Simulation summary

We ran PBEsol on a 2D form of WMoS4 (uniaxially strained in-plane by +3%, normal to a shortest lattice vector) and found that its transverse in-plane strain ε_trans is -0.593 %.
We ran PBE on Ti2CN (space group P4/mmm) (+1.6% uniaxial strain along [100]) (remark: without LO-TO splitting) and found that its maximum zone-center phonon frequency (no LO-TO splitting) is 596 cm⁻¹.
We ran PBEsol on alpha-Sn (remark: without LO-TO splitting) and found that its maximum zone-center phonon frequency (no LO-TO splitting) is 185 cm⁻¹. Experimentally, Sn (alpha-Sn, diamond structure, Fd-3m) has a highest zone-centre phonon of 197 cm⁻¹ (film, Raman spectroscopy).
When cubic perovskite SrTaO3 (space group Pm-3m) is calculated with PBEsol, the mass density is 8.071 g/cm³, the nearest-neighbor distance averaged over all atoms is 2.178 angstrom, the lattice parameter along the a axis is 4.023 angstrom and the ⟨d_NN⟩ (Ta site, 6-fold coordination) is 2.012 angstrom. In experiments on SrTaO3 (Pm-3m), a = 4.05 Å (film, 74 nm, FFT of cross-sectional TEM image).
We ran PBE on AlAsO4 (space group P3121) (under biaxial strain of +3% in the (0001) plane, other dimensions fixed) and found that its nearest-neighbor distance averaged over all atoms is 1.722 angstrom, its smallest first-neighbour distance of arsenic is 1.709 angstrom and its longest As–X distance (X = first-shell neighbor) is 1.712 angstrom.
We ran GFN1-xTB (tight binding) on AlGaP2 (space group P3m1) and found that its mean atomic volume is 21.9 Å^3/atom.
We ran LDA on In8P3As5 (space group R3m) and found that its theoretical E_gap is 0.00 eV.
We ran PBEsol on Ti3Ta3C4Si2 (space group P3m1) and found that its enthalpy of formation is -0.78 eV per atom.
We ran r2SCAN on Ta3VO10 (space group Pm) (under biaxial strain of +1.6% in the (001) plane, other dimensions fixed) and found that its direction-averaged hole mass m_h (harmonic mean) is 2.486 m0, its E(ε) − E(0) is 7.495 meV atom⁻¹ and its mean in-plane stress (negative in compression) is 5.680 GPa.
When HfTe2 (space group P-3m1) is calculated with LDA, the DOS within ~0.2 eV of E_F is 0.303 states/eV per atom and the average v_F is 5.162 10⁵ m/s.
When TiSnS4 (space group P3m1) is calculated with vdW-DF-C09, the electron band mass is 0.74 m0.
When GaAlAsSb (space group P3m1) (biaxially strained by +1.6% in the (0001) plane) is calculated with PET-OMat-S (machine-learned potential), the min. optical phonon freq. at Γ (imag. as negative) is 54.86 cm⁻¹.
When MnPtGa (space group P63/mmc) (under biaxial strain of -2.4% in the (0001) plane, other dimensions fixed) is calculated with PBE, the net spin moment is 1.05 μB per atom. In experiments on MnPtGa (P63/mmc), the net moment is 1.1 μB/atom (saturated by a field of about 0.5 T along c, from 2 to 50 K, by magnetometry, on a single crystal).
When Ni2CuSn (space group Ama2) (biaxially strained by +2.4% in the (001) plane) is calculated with PBEsol, the lattice parameter along the a axis is 4.341 angstrom, the cell parameter along the b axis is 9.437 angstrom, the c-axis lattice parameter is 5.145 angstrom, the mass density is 9.442 g/cm³, the nearest-neighbor distance averaged over all atoms is 2.513 angstrom and the smallest first-neighbour distance of copper is 2.480 angstrom.
When MgSnN2 (space group R3m) (+2% uniaxial strain parallel to [0001]) is calculated with SevenNet-0+D3(BJ) (machine-learned potential), the min. optical phonon freq. at Γ (imag. as negative) is 128.6 cm⁻¹.
We ran MACE-MPA-0 (machine-learned potential) on Au10SnBi (space group C2) (remark: without LO-TO splitting) and found that its maximum zone-center phonon frequency (no LO-TO splitting) is 118 cm⁻¹.
When Ta3Te4 (space group P63/m) is calculated with MACE-MPA-0 (machine-learned potential) (remark: without LO-TO splitting), the maximum zone-center phonon frequency (no LO-TO splitting) is 177 cm⁻¹.
We ran PBE on Ga3PO7 (space group R3m) (under biaxial strain of +3% in the (0001) plane, other dimensions fixed) and found that its theoretical lowest direct bandgap is 2.513 eV.
When InAl2As3 (space group P3m1) is calculated with revPBE+D3(BJ), the mean atomic volume is 24.6 Å^3/atom.
We ran PBE on CaIn2Se4 (space group Aem2) (remark: doubtful: it includes the strain energy of another functional's geometry) and found that its enthalpy of formation is -0.86 eV per atom.
When Pb2TiZrO6 (space group Amm2) is calculated with PBEsol, the direction-averaged hole mass m_h (harmonic mean) is 0.544 m0.
When a 2D form of TaOBrI is calculated with HSE06, the ionisation energy is 5.78 eV.
We ran PBE0 on ZrSi2O6 (space group C222) (on the lattice of GeSi2O6) and found that its theoretical lowest direct bandgap is 7.094 eV.
When tetragonal PbTiO3 (space group P4mm) is calculated with PET-OMat-S (machine-learned potential), the mean atomic volume is 14.0 Å^3/atom. In the lab, it shows a volume of 12.68 Å³/atom (298 K, diffraction).
We ran PET-OMat-S (machine-learned potential) on KLiSnN2 (space group P-4m2) (biaxially strained by +1% in the (100) plane) (remark: without LO-TO splitting) and found that its maximum zone-center phonon frequency (no LO-TO splitting) is 524 cm⁻¹.
When Mo2SeTe3 (space group P3m1) (+2% uniaxial strain parallel to [11-20]) is calculated with PET-MAD-S 1.6+D3(BJ) (machine-learned potential), the mean atomic volume is 24.5 Å^3/atom.
We ran PBEsol on In2Ga3AlN6 (space group Cm) (biaxially strained by +1.5% in the (001) plane) and found that its longest Ga–X distance (X = first-shell neighbor) is 2.033 angstrom and its strain along the (001) plane normal is -1.206 %.
We ran LDA on CuSnO2 (space group P4/nmm) and found that its mean atomic volume is 13.3 Å^3/atom.
When InN (space group F-43m) is calculated with GFN1-xTB (tight binding), the B_0 is 77 GPa. Experiment gives InN (wurtzite, P63mc) a bulk modulus of 139 GPa (from measured elastic constants).
When NiAg (space group R-3m) (+1.5% uniaxial strain parallel to [0001]) is calculated with SevenNet-l3i5 (machine-learned potential), the mean atomic volume is 14.8 Å^3/atom.
When B2 IrZr is calculated with r2SCAN+rVV10, the theoretical E_gap is 0.00 eV.
When AgNiAl3 (space group P3m1) is calculated with PBE, the mean atomic volume is 15.8 Å^3/atom.